When ZnO [F-43m, No. 216] is calculated with a learned potential, on slabs that it relaxed and DFT didn't, the weighted surface energy ⟨γ⟩ from the Wulff construction (slabs optimised with an ML potential, not with DFT) is 1.27 J/m², the surface area share of the dominant form in the equilibrium morphology (slabs relaxed by ML potential, not DFT) is 100 %, the flatness of the equilibrium crystal shape from slabs relaxed with a machine-learning potential rather than DFT is 1, the elongation of the equilibrium crystal shape from slabs relaxed with a machine-learned potential rather than DFT is 1 and the ECS sphericity from MLFF-relaxed slabs without DFT relaxation is 0.90.

We ran DFT (r2SCAN) on Gd2CCl [R-3m] and found that its elongation of the equilibrium morphology is 1, its flatness of the Wulff construction is 2.29, its proportion of the equilibrium particle surface occupied by the dominant facet type is 43 %, its area-averaged γ of the equilibrium crystal shape (ECS) is 0.73 J/m², its formation energy of a 5-nanometer particle is -1.140 eV/atom and its equilibrium morphology sphericity is 0.81.

When a (11-20) slab of NbAu2 [P6/mmm, No. 191] is calculated with DFT (r2SCAN), the E_surf is 1.90 J/m².

We ran our DFT code (PBEsol) on ZrO2 defect structure 432049 (monoclinic, atoms added: 1 Cl + 1 Nb + 1 O, atoms removed: 1 Zr) and found that its energy relative to the starting structure is -0.72 eV.

When Ca2La7In3N3 [Cmmm, No. 65] is calculated with DFT-PBE, the theoretical band gap is 0.00 eV.

As measured, CdSO4 (Pmn21) has a volume of 12.12 Å³/atom (diffraction). We ran DFT (r2SCAN) on CdSO4 [I-4] and found that its cell volume per atom is 14.6 Å3/atom.

When a (112) slab of V7Pt [I4/mmm, No. 139] is calculated with DFT-PBE, the E_surf is 2.75 J/m².

When a (001) slab of Ruddlesden–Popper Cs2SnI2Cl2 is calculated with vdW-DF-cx, the E_surf is 0.13 J/m².

When the (112) surface of Pt2Ge [Pnma] is calculated with DFT (r2SCAN), the E_surf is 1.23 J/m².

We ran DFT (r2SCAN) on CaBe2Ge2-type PrNi2As2 (remark: 4f moments left out) and found that its total magnetic moment per atom is 0.00 μ_B/atom.

We ran DFT (r2SCAN) on ZrIr3B4 [P63/m, No. 176] and found that its cell volume per atom is 11.0 Å3/atom.

We ran DFT-PBE on H3C–Si–O–Si(NH)–F dimers at +0.5% strain and found that its destabilization energy from strain and crowding is 0.77 eV per dimer and its ionization energy (IE) is 4.79 eV.

When ScS [P63/mmc] is calculated with DFT (r2SCAN), the total magnetic moment per atom is 0.00 μ_B/atom.

We ran r²SCAN+rVV10, against HSE06's band edges on Te on I's site in PbThI6 [P-31c] and found that its deepest defect level measured from the nearest band edge is 1.07 eV, its donor energy level below the bottom of the conduction band is 2.17 eV and its dopant acceptor level above the valence band maximum is 1.07 eV.

When the (112) surface of Pd5GaP [P4/mmm] is calculated with DFT (r2SCAN), the E_vac − EF is 4.81 eV.

We ran our DFT code (LDA) on Cl/CN-functionalized Si(111) (Cl:CN = 2:1, ε = −2%) and found that its grafting energy (ΔE_graft) is -0.478 eV per site and its electron affinity χ is 6.57 eV.

We ran r²SCAN+rVV10 on Ba3GeO [Pnma, No. 62] and found that its total magnetic moment per atom is 0.00 μ_B/atom.

When ZrCu2Zn [Fm-3m] is calculated with DFT (r2SCAN), the total magnetic moment per atom is 0.00 μ_B/atom.

When a (0001) slab of Na2CoIrS4 [P-3m1, No. 164] (no spin) is calculated with r²SCAN+rVV10, the E_surf is 0.88 J/m².

When CaLaSi2 [Pmmn] is calculated with DFT (r2SCAN), the ΔHf is -0.71 eV/atom.

We ran HSE06 with PBE spin-orbit shift and PBE potential alignment on the cation-first MgCd3Se4/GaIn3As4 interface with GaIn3As4 under +0% strain (remark: positive if it keeps its carrier in the second material) and found that its valence-band discontinuity ΔEV is 1.42 eV and its conduction-band offset ΔEc is 0.0403 eV.

We ran DFT (r2SCAN) on brannerite-type ZnV2O6 [C2/m, No. 12] and found that its ΔHf is -2.33 eV/atom.

We ran DFT (r2SCAN) on Ba2ScAlPo5 [Cmc21, No. 36] and found that its total magnetic moment per atom is 0.00 μ_B/atom.

When Y(SH)S [P21/m] is calculated with hybrid DFT (HSE06), the theoretical band gap is 3.04 eV.

When KIr2B2 [I4/mmm, No. 139] is calculated with r²SCAN+rVV10, the ΔHf is -0.28 eV/atom.

When Sc6Cu16Al7 [Fm-3m, No. 225] is calculated with DFT (r2SCAN), the ΔHf is -0.40 eV/atom.

We ran DFT (r2SCAN) on Rb2BeTiO4 [F-43m, No. 216] and found that its ΔHf is -2.66 eV/atom.

When TiOBr2 [C2, No. 5] is calculated with r²SCAN+rVV10, the total magnetic moment per atom is 0.00 μ_B/atom.

When HF in the presence of O=C(O)C1CC1 at 3000 Pa and 160 °C is calculated with PySCF (B3LYP, small basis) (remark: the pressure is the additive's, beside 1,000 Pa of HF), the transition state energy ETS with the helper molecule on nitride is -0.26 eV, the relative contribution of the additive-assisted pathway to the total nitride etch rate is 0.54, the energy of the helper-assisted saddle point on oxide is -0.02 eV, the log10 of the nitride etch rate in nm/min is -2.42 and the common logarithm of the selectivity for the nitride is 2.70.

When a (110) slab of BaMo4P4 [Cmmm, No. 65] is calculated with DFT-PBE, the E_surf is 0.60 J/m².

When CdGa2S4 [I-42m, No. 121] is calculated with r²SCAN+rVV10, the ΔHf is -0.82 eV/atom.

We ran r²SCAN+rVV10 on Pb7BeI16 [Cm, No. 8] and found that its cell volume per atom is 42.4 Å3/atom.